DFT results

Q: What does HISS give for zinc-blende beryllium sulphide?
A: The calculated largest energy gap near the Fermi level is 4.576 eV and the calculated energy gap between occupied and unoccupied states is 4.576 eV.
In experiments on it, the band gap is 5.5 eV.

Q: What does B1WC give for ordered ScSBr0.5I0.5 (Pmm2, No. 25)?
A: The calculated largest energy gap near the Fermi level is 2.699 eV and the calculated energy gap between occupied and unoccupied states is 2.699 eV.

Task: estimate the vdW-DF2 result for Bi_S in Rb2Pt3S4 (Fmmm, No. 69) (1 in 16).
Answer: calculated largest energy gap near the Fermi level 1.072 eV and calculated energy gap between occupied and unoccupied states 0.096 eV

Q: What does rVV10 give for Cl_I (2-fold site) in PtPbBi6I12 (R-3, No. 148) (1 in 24)?
A: The calculated largest energy gap near the Fermi level is 0.983 eV and the calculated energy gap between occupied and unoccupied states is 0.983 eV.

Q: What does hybrid DFT (HSE06) give for Ni substituting for In in zinc-blende InP (F-43m) (1 in 16) (remark: doubtful)?
A: The calculated largest energy gap near the Fermi level is 0.482 eV.
As measured, undoped InP (cubic, F-43m) has a band gap of 1.34 eV (293 K).

Q: What does r²SCAN+rVV10 give for P_i^{0} in ordered In0.4Ga0.6P (C2, No. 5) (30-atom cell)?
A: The calculated largest energy gap near the Fermi level is 0.496 eV and the calculated energy gap between occupied and unoccupied states is 0.365 eV.
In experiments on In0.4Ga0.6P (alloy, F-43m), the band gap is 1.85 eV (approximate, 30-35 nm film made by In ion implantation into GaP(111) and annealing).

Task: estimate the MGGAC result for S substituting for N in Al3BNP3 (Cm) (16.7% S).
Answer: calculated largest energy gap near the Fermi level 1.209 eV and calculated energy gap between occupied and unoccupied states 0.000 eV

Q: What does mBEEF give for KNa2Cu3P2 (R-3m, No. 166)?
A: The calculated largest energy gap near the Fermi level is 0.882 eV and the calculated energy gap between occupied and unoccupied states is 0.882 eV.

Q: What does optPBE-vdW give for Cd_Sb in AuSbS2 (P-1, No. 2) (1 in 8)?
A: The calculated largest energy gap near the Fermi level is 0.805 eV and the calculated energy gap between occupied and unoccupied states is 0.000 eV.

Task: estimate the GFN1-xTB (tight binding) result for a neutral Ge-on-Si antisite (site 4 of 5) in GeSi11 (P31m) (36-atom cell).
Answer: calculated largest energy gap near the Fermi level 0.359 eV and calculated energy gap between occupied and unoccupied states 0.359 eV

Q: What does RS-DDH give for ordered In0.25Al0.75As0.25Sb0.75 (Amm2, No. 38)?
A: The calculated largest energy gap near the Fermi level is 0.873 eV and the calculated energy gap between occupied and unoccupied states is 0.873 eV.

Q: What does hybrid DFT (HSE06) give for Y substituting for Sr in SrHfO3 (Pnma) (1 in 8)?
A: The calculated largest energy gap near the Fermi level is 5.882 eV and the calculated energy gap between occupied and unoccupied states is 0.000 eV.
In the lab, SrHfO3 (Pnma) shows a band gap of 6.1 eV (film, spectroscopic ellipsometry).

Q: What does hybrid DFT (HSE06) give for Cd3Tl2Sb3 (P-1, No. 2)?
A: The calculated largest energy gap near the Fermi level is 0.391 eV and the calculated energy gap between occupied and unoccupied states is 0.391 eV.

Task: estimate the hybrid DFT (HSE06) result for wolframite-type magnesium molybdate.
Answer: calculated largest energy gap near the Fermi level 4.092 eV and calculated energy gap between occupied and unoccupied states 4.092 eV
In experiments on MgMoO4 (C2/m), the optical gap is 4.97 eV (the energy at which the edge's Urbach tails converge, from 100 to 500 K, by optical absorption, on a single crystal).

Task: estimate the DD-r²SCANH result for ordered Cu3Ta0.5Nb0.5Se4 (I-4m2, No. 119).
Answer: calculated largest energy gap near the Fermi level 2.514 eV and calculated energy gap between occupied and unoccupied states 2.514 eV

Q: What does DFT (PBEsol) give for Ge_Mo (site 2 of 2) in beta′-molybdic oxide (1 in 8) (remark: doubtful: the moment doesn't fit the electron count, so bands are partly filled on this k-mesh)?
A: The calculated largest energy gap near the Fermi level is 0.916 eV and the calculated energy gap between occupied and unoccupied states is 0.000 eV.
As measured, undoped MoO3 (Pnma) has a band gap of 2.9 eV (crystalline).

Task: estimate the hybrid DFT (HSE06) result for In2GaN3 (P-4m2, No. 115).
Answer: calculated largest energy gap near the Fermi level 1.010 eV and calculated energy gap between occupied and unoccupied states 1.010 eV

Q: What does DD-r²SCANH give for Mn_Mg in magnesium peroxide (Pa-3, No. 205) (1 in 16)?
A: The calculated largest energy gap near the Fermi level is 7.546 eV, the calculated energy gap between occupied and unoccupied states is 7.546 eV, the total spin moment ms of the cell is 5 μ_B and the highest spin moment of any atom is 4.481 μ_B.
Experimentally, MgO2 (Pa-3) has an optical gap of 4.41 eV (nanostructure, UV-Vis absorption).

Task: estimate the hybrid DFT (HSE06) result for V_F^{0} in Na2ThF6 (P-31m, No. 162) (27-atom cell).
Answer: calculated largest energy gap near the Fermi level 6.669 eV, calculated energy gap between occupied and unoccupied states 1.277 eV, total spin moment ms of the cell 1 μ_B and highest spin moment of any atom 0.127 μ_B

Q: What does vdW-DF3-opt2 give for ordered CdS0.6Te0.4 (Cm, No. 8)?
A: The calculated largest energy gap near the Fermi level is 0.335 eV and the calculated energy gap between occupied and unoccupied states is 0.335 eV.
Experiment gives CdS0.6Te0.4 (alloy) an optical gap of 1.54 eV (film, direct allowed transition, Tauc plot).

Task: estimate the BEEF-vdW result for TlNiGaF6 (P312, No. 149).
Answer: calculated largest energy gap near the Fermi level 1.961 eV and calculated energy gap between occupied and unoccupied states 1.961 eV

Q: What does WC give for V_As^{0} in Cs2AgAs (Cmcm, No. 63) (32-atom cell)?
A: The calculated largest energy gap near the Fermi level is 0.880 eV and the calculated energy gap between occupied and unoccupied states is 0.000 eV.

Q: What does DFT (r2SCAN) give for Bi_S (site 2 of 2) in lanthanum(III) sulfide (C2/m, No. 12) (16.7% Bi) (remark: doubtful)?
A: The calculated largest energy gap near the Fermi level is 0.626 eV.
Experimentally, undoped La2S3 (phase not stated) has a band gap of 2.91 eV.

Q: What does optB86b-vdW give for Mg_Ti in LiNbO3-type zinc metatitanate (R3c, No. 161) (25% Mg)?
A: The calculated largest energy gap near the Fermi level is 2.691 eV and the calculated energy gap between occupied and unoccupied states is 0.000 eV.
When undoped ZnTiO3 (R-3) is measured, the band gap is 3.1 eV.

Task: estimate the BEEF-vdW result for As_P in K3InP2 (C2/c, No. 15) (1 in 8).
Answer: calculated largest energy gap near the Fermi level 0.668 eV and calculated energy gap between occupied and unoccupied states 0.668 eV

Task: estimate the DFT (r2SCAN) result for LaTiNbO6 (C2).
Answer: calculated largest energy gap near the Fermi level 3.741 eV and calculated energy gap between occupied and unoccupied states 3.741 eV

Task: estimate the hybrid DFT (HSE06) result for a neutral As-on-Sb antisite in InAl4As4Sb (R3m) (40-atom cell).
Answer: calculated largest energy gap near the Fermi level 1.477 eV and calculated energy gap between occupied and unoccupied states 1.477 eV

Q: What does HISS give for a sheet of ZrBrCl?
A: The calculated largest energy gap near the Fermi level is 1.194 eV and the calculated energy gap between occupied and unoccupied states is 1.194 eV.

Q: What does optPBE-vdW give for Na3LuCl6 (R-3)?
A: The calculated largest energy gap near the Fermi level is 5.489 eV and the calculated energy gap between occupied and unoccupied states is 5.489 eV.

Q: What does vdW-DF3-opt2 give for Te_Se (next to 1 Ga) in LaGaSe2 (Pm, No. 6) (4.17% Te)?
A: The calculated largest energy gap near the Fermi level is 0.494 eV and the calculated energy gap between occupied and unoccupied states is 0.494 eV.

Task: estimate the hybrid DFT (HSE06) result for N_O (next to 2 Te) in rubidium tellurate (I4/mmm, No. 139) (1 in 20).
Answer: calculated largest energy gap near the Fermi level 2.422 eV, calculated energy gap between occupied and unoccupied states 2.422 eV, total spin moment ms of the cell 1 μ_B and highest spin moment of any atom 0.733 μ_B

Q: What does TASK give for NaBa4B3N6 (Im-3m, No. 229)?
A: The calculated largest energy gap near the Fermi level is 3.752 eV and the calculated energy gap between occupied and unoccupied states is 3.752 eV.